DFT results

As measured, SnS (Pnma) has a shear modulus of 23.11 GPa (polycrystal, 97% dense, ultrasonic speeds), a Young's modulus of 39.6 GPa (ultrasonic pulse echo) and a Poisson's ratio of 0.37 (ultrasonic pulse echo). rock-salt SnS (Fm-3m) was studied in DFT (PBEsol), where its isotropic shear modulus μ (Hill approximation) equals 33.42 GPa, its E_VRH equals 84.95 GPa, its stiffness matrix element C11 equals 155.7 GPa, its stiffness matrix element C12 equals 14.82 GPa, its stiffness matrix element C44 equals 19.23 GPa and its ν (Hill average) equals 0.271.
Li₂ZnMnO₄ (P6̄m2, no. 187) was studied in PET-OMat-S (machine-learned potential), where its isotropic shear modulus μ (Hill approximation) equals 36.32 GPa, its E_VRH equals 97.34 GPa, its stiffness matrix element C11 equals 140.7 GPa, its stiffness matrix element C12 equals 101.9 GPa, its stiffness matrix element C13 equals 64.62 GPa and its stiffness matrix element C33 equals 169.1 GPa.